r2SCAN+rVV10 gives monoclinic ZnIn2GeN4 in Pc, no. 7 a heat of formation of -0.25 eV/atom.
HSE06 hybrid DFT predicts that tetragonal ZnAs2 (zinc diarsenide) in P43212, no. 96 has a net spin moment of 0.00 Bohr magnetons per atom.
HSE06 hybrid DFT predicts that SrGa2Te4 in Cccm has a theoretical bandgap of 1.07 eV. As measured, SrGa2Te4 (I4/mcm) has a band gap of 0.93 eV (powder, 295 K, diffuse reflectance).
HSE06 hybrid DFT gives rhombohedral ZnHfO3 in R3c, no. 161 a mean atomic volume of 11.6 Å³/atom.
r2SCAN+rVV10 gives a neutral V_{I} center in monoclinic Rb3Au3I8 in C2/c, no. 15 (I-rich) a formation enthalpy of 0.91 eV.
PBEsol ΔSCF, scaled to measurement gives orthorhombic Ca4NF5 in Immm, no. 71 an estimated lowest 4f→5d absorption energy of Ce³⁺ of 2.67 eV.
r2SCAN meta-GGA predicts that the orthorhombic FePd5 (0 1 0) surface in Cmmm, no. 65 has a r²SCAN ΔE_ads(O) of 1.22 eV, a ΔE_ads(CO) at the r²SCAN level of -1.83 eV and an E_ads(O) − E_ads(CO) (r²SCAN) of 3.041 eV.
HSE06 hybrid DFT predicts that tetragonal Cu2BeSnS4 in I-42m, no. 121 has a mean atomic volume of 18.5 Å³/atom.
r2SCAN meta-GGA predicts that ZrNb2N4 in Cmcm has a density ρ of 7.04 g cm⁻³, a signed distance to the hull of all other phases (positive above) of 34 meV atom⁻¹, an energy of cohesion of 6.75 eV/atom and a Fermi-level density of states of 0.46 per eV per atom.
r2SCAN meta-GGA predicts that orthorhombic Zr2O in Pbcn, no. 60 has a net spin moment of 0.00 Bohr magnetons per atom.
r2SCAN meta-GGA gives a neutral Mo vacancy in Na2MoO4 in Fd-3m (Mo-rich) a formation enthalpy of 12.84 eV.
r2SCAN meta-GGA predicts that trirutile iron tellurate has a G of 98 GPa and a Young modulus of 252 GPa.
r2SCAN meta-GGA gives the hexagonal ScAgSn (10-11) surface in P-62m, no. 189 an E_surf of 1.16 J/m².
HSE06, as a correction to r2SCAN+rVV10 gives the orthorhombic BaTeS3 (0 1 1) surface in Pnma, no. 62 (remark: about 0.6 eV more on a face of like energy) an ionization energy (HSE06) of 5.27 eV and a HSE06 electron affinity of the most stable surface of 2.59 eV.
r2SCAN+rVV10 gives orthorhombic SrGeSe2 in Pmc21, no. 26 a G of 27 GPa and a Young modulus of 68 GPa.
HSEsol gives Cs2PdI6 in I4/mmm a theoretical minimum direct band gap of 1.66 eV, a density ρ of 5.18 g cm⁻³ and a signed distance to the hull of all other phases (positive above) of 5 meV atom⁻¹.
r2SCAN meta-GGA predicts that a neutral V_{Sn} center in rhombohedral LiSnTe2 in R-3m, no. 166 (Sn-rich) has a formation enthalpy of 1.71 eV.
r2SCAN+rVV10 gives cubic MgAuIn in F-43m, no. 216 an incompressibility of 77 GPa.
DFT (PBEsol) predicts that the cubic antiperovskite La3AlN (2 1 0) surface has an E_surf of 1.09 J/m².
r2SCAN's bands and phonons, by Fröhlich's formula predicts that ZrSiO4 in I41/amd has a Fröhlich polaron coupling constant for the carrier type with stronger coupling, using phonons from r2SCAN of 4.7.
r2SCAN+rVV10 predicts that YRh2Si in P63/mmc has a G of 80 GPa and a Young modulus of 209 GPa.
r2SCAN+rVV10 gives the tetragonal Ag2MgGeTe4 (1 2 1) surface in I-4, no. 82 an E_surf of 0.45 J/m².
r2SCAN meta-GGA predicts that Mg2Cr3SbS8 in R-3m has a largest atomic magnetic moment of 2.75 Bohr magnetons, a μ0M of 0.00 T and a magnetic energy difference ΔE = E_other − EFM (lowest-energy other order) of -3 meV per magnetic atom.
r2SCAN meta-GGA predicts that the orthorhombic Gd11LuAl20O48 (1 0 0) surface in F222, no. 22 has an E_surf of 1.74 J/m².
r2SCAN meta-GGA gives the hexagonal BaGe3O4 (10-10) surface in P-62c, no. 190 an E_surf of 0.31 J/m².
r2SCAN+rVV10 gives La2Ni2Ag in Immm a density ρ of 8.05 g cm⁻³, a signed distance to the hull of all other phases (positive above) of 34 meV atom⁻¹, an energy of cohesion of 4.54 eV/atom and a Fermi-level density of states of 0.68 per eV per atom.
r2SCAN+rVV10 gives a neutral V_{Te} center in cubic Cs2HgTe in Fm-3m, no. 225 a vacancy-induced Δμ_tot of 0.00 Bohr magnetons.
r2SCAN meta-GGA gives TmPtIn in P-62m a density ρ of 12.65 g cm⁻³, a signed distance to the hull of all other phases (positive above) of -60 meV atom⁻¹ and a Fermi-level density of states of 0.73 per eV per atom.
RPBE predicts that the (103) surface of BaPd2Zn2 in I4/mmm has an E_ads(H) from RPBE of -0.31 eV.
r2SCAN meta-GGA predicts that monoclinic RuSi31B16P16 in C2, no. 5 has an incompressibility of 126 GPa.
HSE06 hybrid DFT predicts that monoclinic ordered BeSnAs0.5P1.5 in C2, no. 5 has a ΔE for the lowest-energy site swap of two unlike atoms of 1.06 eV.
r2SCAN meta-GGA gives trigonal HfTa2C3 in P-3m1, no. 164 a weighted surface energy of the Wulff shape of 1.79 J/m², a surface area fraction of the dominant form on the equilibrium crystal shape of 100 %, a particle flatness (Wulff model) of 1, an elongation of the equilibrium crystal shape of 1, a Wulff crystal sphericity of 0.81 and a formation energy of a 5-nanometer particle of -0.661 eV/atom.